DFT results

PBE+D3(BJ) predicts that demicheleite-(Br) (bismuth thiobromide) has a volume of 26.8 Å³ per atom. In experiments on BiSBr (Pnma), the volume is 26.00 Å³/atom (diffraction).
PBE gives In3Ni2 [P-3m1] a density of states within about 0.2 eV of the Fermi level of 0.357 states/eV per atom.